Calculated properties

Q: What does PBEsol give for zincblende zinc selenide (uniaxial [001] strain of -1%)?
A: The calculated band gap E_g is 1.2 eV.
In experiments on unstrained ZnSe (F-43m), the band gap is 2.8 eV (bulk).

Q: What does PBEsol give for KSnAs in P63mc?
A: The calculated band gap E_g is 0.4 eV.
Experimentally, it has a band gap of 0.65 eV (powder, diffuse reflectance).

Q: What does GW (G0W0@PBE) give for rocksalt strontium sulfide (uniaxial [111] strain of +1.2%)?
A: The calculated band gap E_g is 3.9 eV.
When unstrained SrS (Fm-3m) is measured, the band gap is 4.1 eV.

Task: estimate the r2SCAN result for hexagonal cadmium sulphide.
Answer: calculated band gap E_g 1.6 eV
Experiment gives it a band gap of 2.42 eV (bulk).

Q: What does PBEsol give for Ruddlesden-Popper Ba2ZrO4?
A: The calculated band gap E_g is 3.0 eV.

Task: estimate the revTPSS result for tetragonal platinum(II) sulfide (uniaxial [001] strain of -2.25%).
Answer: calculated band gap E_g 0.7 eV
Measurements on unstrained PtS (P42/mmc) find a band gap of 0.64 eV (thermal gap).

Task: estimate the GW (G0W0@PBE) result for B3 aluminum arsenide (uniaxial [001] strain of +0.5%).
Answer: calculated band gap E_g 2.0 eV
In the lab, unstrained AlAs (cubic, F-43m) shows a band gap of 2.16 eV (indirect).

Q: What does rSCAN give for KLaTe2 in R-3m, rhombohedral?
A: The calculated band gap E_g is 2.0 eV.

Task: estimate the PBEsol result for antifluorite potassium selenide (under 2 GPa).
Answer: calculated band gap E_g 2.3 eV

Q: What does HSE06@PBE give for zircon-type ZrSiO4?
A: The calculated band gap E_g is 6.9 eV.
In experiments on it, the band gap is 7.1 eV (estimate from synchrotron-excited luminescence spectra).

Q: What does vdW-DF2 give for Al2AsP in P-4m2, tetragonal (1/1 superlattice)?
A: The calculated band gap E_g is 1.5 eV.

Task: estimate the HSE06@PBE result for CsRbCl2 in P4/mmm, tetragonal.
Answer: calculated band gap E_g 6.1 eV

Task: estimate the r2SCAN+SOC result for TiWRhCu in P4mm, tetragonal.
Answer: calculated band gap E_g 0.0 eV

Task: estimate the PBE result for ScAuGe in P63mc, hexagonal ((0001)-plane biaxial strain: +0.5%).
Answer: calculated band gap E_g 0.0 eV

Task: estimate the LDA result for RbLaO2 in R-3m.
Answer: calculated band gap E_g 3.2 eV

Task: estimate the HSE06@PBE result for Ga2AlPAs2 in I-4m2, tetragonal.
Answer: calculated band gap E_g 2.1 eV

Q: What does HSE06@PBE give for cubic BAs in F-43m (-2.25% uniaxial strain along [110])?
A: The calculated band gap E_g is 1.6 eV.
Measurements on unstrained BAs (zincblende, F-43m) find a band gap of 1.82 eV.

Task: estimate the GW (G0W0@PBE) result for ZrPtGe in F-43m (+2% biaxial strain in the (111) plane, other dimensions held).
Answer: calculated band gap E_g 1.3 eV

Q: What does HSE06 give for antifluorite Rb2S in Fm-3m?
A: The calculated band gap E_g is 3.0 eV.

Task: estimate the WC result for PtCu3 in Pmmm.
Answer: calculated band gap E_g 0.0 eV
Measurements on PtCu3 (disordered fcc (A1), Fm-3m) find a band gap of 0 eV (metallic, no gap).

Q: What does HSE06@PBE give for CdZnSe2 in P-4m2, tetragonal?
A: The calculated band gap E_g is 1.6 eV.
Measurements on CdZnSe2 (alloy, F-43m) find a band gap of 2.1 eV (experimental value quoted from Adachi's 2009 compilation).

Q: What does HSE06@PBE give for dolomite CaMgC2O6 in R-3 (-2% biaxial strain in the (0001) plane)?
A: The calculated band gap E_g is 7.2 eV.

Q: What does GW (G0W0@PBEsol) give for BeTe in F-43m (+1% uniaxial strain along [111])?
A: The calculated band gap E_g is 2.7 eV.
As measured, unstrained BeTe (F-43m) has a band gap of 2.8 eV (indirect).

Task: estimate the WC result for cadmium metaarsenate in P-31m, trigonal.
Answer: calculated band gap E_g 2.1 eV

Task: estimate the PBEsol result for K2HBr in P4/mmm, tetragonal.
Answer: calculated band gap E_g 3.1 eV

Task: estimate the HSE06@PBE result for scheelite strontium tungstate.
Answer: calculated band gap E_g 6.2 eV

Task: estimate the GW (G0W0@PBE) result for rhombohedral potassium niobate in R3m, rhombohedral (under 6 GPa).
Answer: calculated band gap E_g 3.1 eV

Q: What does GFN1-xTB (tight binding) give for zincblende SiGe in F-43m, cubic ((001)-plane biaxial strain: +1%)?
A: The calculated band gap E_g is 0.2 eV.
Measurements on Si0.5Ge0.5 (alloy, amorphous) find an optical gap of 1.45 eV (film, hydrogenated a-Si,Ge:H, about 50 at.% Ge, glow discharge, Tauc plot).

Task: estimate the GW (G0W0@PBE) result for zincblende zinc sulphide in F-43m, cubic.
Answer: calculated band gap E_g 3.4 eV
Experimentally, it has a band gap of 3.66 eV (β).

Task: estimate the rSCAN result for ScGaN2 in P3m1, trigonal.
Answer: calculated band gap E_g 2.7 eV

Task: estimate the WC result for MgCu2-type YPt2.
Answer: calculated band gap E_g 0.0 eV
When it is measured, the band gap is 0 eV (C15, a metal, no gap).

Task: estimate the HSE06@PBE result for wurtzite boron nitride.
Answer: calculated band gap E_g 6.6 eV
When BN (hexagonal, P63/mmc) is measured, the band gap is 6.0 eV.